Calculated properties

CaTe2O5 (P21/c)
functional: PBE+D3
cell volume per atom: 16.8 Å³ per atom
experiment: volume 16.87 Å³/atom (293 K, diffraction)

AgTe (Pnma)
functional: DFT-LDA
remark: it relaxed far from the starting structure
lattice parameter along the a axis: 19.350 Å
b: 8.778 Å
unit-cell edge length c: 4.610 Å
experiment: a = 20.1, b = 8.882, c = 4.614 Å (diffraction, on the paper's own axes)

La3Ni (Pnma)
functional: r2SCANh
ΔEf: -0.19 eV atom⁻¹
experiment: formation enthalpy -52.1 kJ/mol

B2Nd3Ni13 (P6/mmm)
functional: BLYP
cell volume per atom: 14.0 Å³ per atom
experiment: volume 13.14 Å³/atom (diffraction)